With DFT-r2SCAN, we obtain for tetragonal CoNi2 (I4/mmm) (+1% (001) biaxial strain, out-of-plane dimension fixed) (remark: without LO-TO splitting) a highest-frequency Γ mode without LO–TO splitting of 279 cm⁻¹. With DFT-PBEsol, we obtain for tetragonal V2Co (I4/mcm) (keeping the Ta2Co lattice) (remark: without LO-TO splitting) a highest-frequency Γ mode without LO–TO splitting of 273 cm⁻¹. Calculations on Ga3Al2BP6 (P3m1) with DFT-HSE06 (remark: without LO-TO splitting) yield a highest-frequency Γ mode without LO–TO splitting of 741 cm⁻¹. Calculations on tetragonal SiGe7 (P-4m2) (8 GPa) with DFT-HSE06 (remark: without LO-TO splitting) yield a highest-frequency Γ mode without LO–TO splitting of 439 cm⁻¹. Calculations on rhombohedral CaNbO3 (R3c) with MACE-MPA-0 (machine-learned potential) (remark: without LO-TO splitting) yield a highest-frequency Γ mode without LO–TO splitting of 606 cm⁻¹. Calculations on PtPbBiO6 (P312) (+1.2% biaxial strain in the (0001) plane) with DFT-r2SCAN (remark: without LO-TO splitting) yield a highest-frequency Γ mode without LO–TO splitting of 558 cm⁻¹. With DFT-HSE06, we obtain for Mo2Co (I4/mcm) (remark: without LO-TO splitting) a highest-frequency Γ mode without LO–TO splitting of 364 cm⁻¹. Calculations on hexagonal LiNbO2 (P6_3/mmc) with DFT (LDA) (remark: without LO-TO splitting) yield a highest-frequency Γ mode without LO–TO splitting of 721 cm⁻¹. Calculations on rhombohedral CaHgBr2 (R-3m) with DFT-PBEsol (remark: without LO-TO splitting) yield a highest-frequency Γ mode without LO–TO splitting of 234 cm⁻¹. Calculations on rhombohedral Al5P2AsSb2 (R3m) with PET-MAD-S 1.6 (machine-learned potential) (remark: without LO-TO splitting) yield a highest-frequency Γ mode without LO–TO splitting of 434 cm⁻¹. Calculations on orthorhombic KAuSe (Cmcm) with DFT-PBEsol (remark: without LO-TO splitting) yield a highest-frequency Γ mode without LO–TO splitting of 237 cm⁻¹. With DFT-PBEsol, we obtain for triclinic Li2Sr2BrCl5 (P1) (keeping the Li2Ca2BrCl5 lattice) (remark: without LO-TO splitting) a highest-frequency Γ mode without LO–TO splitting of 331 cm⁻¹. With MACE-MPA-0 (machine-learned potential), we obtain for tetragonal SrAgPO4 (I-4) (remark: without LO-TO splitting) a highest-frequency Γ mode without LO–TO splitting of 936 cm⁻¹. Calculations on tetragonal InAl4Sb5 (I-4m2) (-2.4% (001) biaxial strain, out-of-plane dimension fixed) with DFT-PBEsol (remark: without LO-TO splitting) yield a highest-frequency Γ mode without LO–TO splitting of 347 cm⁻¹. Calculations on rhombohedral LuIrF6 (R-3) with DFT-r2SCAN (remark: without LO-TO splitting) yield a highest-frequency Γ mode without LO–TO splitting of 627 cm⁻¹. With DFT-PBEsol, we obtain for orthorhombic SnPSe (Immm) (remark: without LO-TO splitting) a highest-frequency Γ mode without LO–TO splitting of 614 cm⁻¹. With DFT-r2SCAN, we obtain for 8H-ZnS (remark: without LO-TO splitting) a highest-frequency Γ mode without LO–TO splitting of 342 cm⁻¹. In the lab, ZnS (F-43m) shows a highest zone-centre phonon of 278 cm⁻¹ (at 16 K, by Raman scattering). With DFT-r2SCAN, we obtain for InAl4P5 (R3m) (at 4.5 GPa) (remark: without LO-TO splitting) a highest-frequency Γ mode without LO–TO splitting of 501 cm⁻¹. Calculations on tetragonal Cs2IrClBr5 (I4mm) with DFT-r2SCAN (remark: without LO-TO splitting) yield a highest-frequency Γ mode without LO–TO splitting of 283 cm⁻¹. Calculations on CaGaAlSe2S2 (P21) (+1.6% biaxial strain in the (010) plane, other dimensions held) with DFT-PBEsol (remark: without LO-TO splitting) yield a highest-frequency Γ mode without LO–TO splitting of 432 cm⁻¹. With HSE06+D3(BJ), we obtain for trigonal ZrSn2S2Se4 (P3m1) (remark: without LO-TO splitting) a highest-frequency Γ mode without LO–TO splitting of 339 cm⁻¹. With DFT-PBEsol, we obtain for cubic CuNiCo4 (F-43m) (keeping the TiNiCo4 lattice) (remark: without LO-TO splitting) a highest-frequency Γ mode without LO–TO splitting of 437 cm⁻¹. With DFT-PBEsol, we obtain for monoclinic TaNbRuCu (P2/m) (remark: without LO-TO splitting) a highest-frequency Γ mode without LO–TO splitting of 244 cm⁻¹. With DFT-PBEsol, we obtain for orthorhombic ScAl2B2N5 (Imm2) (remark: without LO-TO splitting) a highest-frequency Γ mode without LO–TO splitting of 925 cm⁻¹. With DFT-PBEsol, we obtain for In3Ga2Al2P7 (R3m) (remark: without LO-TO splitting) a highest-frequency Γ mode without LO–TO splitting of 454 cm⁻¹. With DFT-PBEsol, we obtain for tetragonal TiIr2Zn (P4/mmm) (remark: without LO-TO splitting) a highest-frequency Γ mode without LO–TO splitting of 240 cm⁻¹. Calculations on NiAuIn2 (R3m) (on the lattice of NiAuAg2) with PET-OMat-S (machine-learned potential) (remark: without LO-TO splitting) yield a highest-frequency Γ mode without LO–TO splitting of 275 cm⁻¹. With AM05, we obtain for blue gold (AuIn2) (under uniaxial strain of +1.6% in the [111] direction, other dimensions fixed) (remark: without LO-TO splitting) a highest-frequency Γ mode without LO–TO splitting of 129 cm⁻¹. Calculations on AuGaS2 (Cc) with DFT-r2SCAN (remark: without LO-TO splitting) yield a highest-frequency Γ mode without LO–TO splitting of 401 cm⁻¹. Calculations on YLuTa2O8 (C2) with DFT-r2SCAN (remark: without LO-TO splitting) yield a highest-frequency Γ mode without LO–TO splitting of 822 cm⁻¹. Calculations on pyrochlore Y2Hf2O7 (Fd-3m) with DFT-r2SCAN (remark: without LO-TO splitting) yield a highest-frequency Γ mode without LO–TO splitting of 800 cm⁻¹. Calculations on monoclinic In2AlGaP2Sb2 (Cm) ((010) plane strained biaxially by -1.6%) with DFT-r2SCAN (remark: without LO-TO splitting) yield a highest-frequency Γ mode without LO–TO splitting of 368 cm⁻¹.